| Crystal | Symmetry | Case | Functional | Remark | Calculated band gap [eV] | experiment |
|---|---|---|---|---|---|---|
| HfZrO4(110) | I4_1/a | t_film = 3.6 Å | PBE0@PBE | - | 6.30 | - |
| GaAl4PAs4(11-20) | R3m | t_film = 8.0 Å | r2SCAN | - | 1.50 | - |
| Sn2AsI | R-3m | (11-20) surface, 6.4 Å film | LDA | - | 0.00 | - |
| Sr4HfZrSn2O12 | I4/m | - | PBE0@PBE | - | 6.03 | - |
| monoclinic LiBO2(010) | - | t_film = 6.6 Å | HSE06@PBE | - | 6.86 | bulk LiBO2 (P21/c): optical gap = 7.56 eV (vacuum-UV transmission cutoff) |
| Ta2O5(010) | Pmmn | t_film = 19.5 Å | PBE | - | 1.04 | bulk Ta2O5 (phase not stated): band gap = 4.2 eV (300 K) |
| CdBe4S3Se2(11-20) | R3m | t_film = 3.6 Å | r2SCAN | - | 3.62 | - |
| NbMo5 | Cmmm | (010) surface, 6.7 Å film | LDA | - | 0.00 | - |
| orthorhombic ZnSiN2(100) | Pna2_1 | t_film = 5.2 Å | HSE06@PBE | - | 3.63 | - |
| Al3As2Sb(100) | Imm2 | t_film = 8.3 Å | HSE06 | doubtful: the k-points may have missed a band edge, or a crossing of bands | 1.70 | - |
| TiSi2 | - | slab cut parallel to the (001) plane, approximately 9 Å thick | LDA | - | 0.00 | - |
| Mg3Zn2O5(001) | Immm | t_film = 15.0 Å | WC | - | 1.38 | - |